Computed values

## monoclinic ClCs₂Te in #12
r²SCAN+rVV10 results
E_form: -1.63 eV/atom

## SrHg3 in P63/mmc
r²SCAN+rVV10 results
E_form: -0.48 eV/atom

## rhombohedral CaH₆Na₂Os in #148
DFT-r2SCAN results
cell volume per atom: 10.8 Å³/atom

## Heusler Fe₂SiV
DFT-r2SCAN results
E_form: -0.36 eV/atom

## alpha-N₄Si₃
DFT-r2SCAN results
cell volume per atom: 10.4 Å³/atom
experiment: volume = 10.49 Å³/atom (diffraction)

## TiTeSe in P21/m
DFT-r2SCAN results
net transport spin polarization along the majority-spin direction: 0.0 %

## monoclinic GeLaLiSe₄ in #4
DFT-PBEsol results
E_form: -1.09 eV/atom

## tetragonal AsGa₃P₂ in #119
DFT-r2SCAN results
calculated density: 4.55 g/cm3
signed distance to the hull of all other phases (positive above): 7 meV atom⁻¹
atomisation energy per atom: 3.52 eV/atom

## SrMgSi in Pnma
DFT-HSE06 results
calculated Eg^dir: 0.40 eV

## rhombohedral Li₃Na₅Nb₈O₂₄ in #148
DFT-r2SCAN results
cell volume per atom: 12.2 Å³/atom

## tetragonal ClIK in #139
DFT-HSE06 results
calculated band gap: 2.56 eV

## cubic CdS₄Zn₃ in #215
r²SCAN's bands fitted to HSE06's (with spin-orbit coupling) results
band gap used in the calculation (HSE06 with spin-orbit coupling): 2.92 eV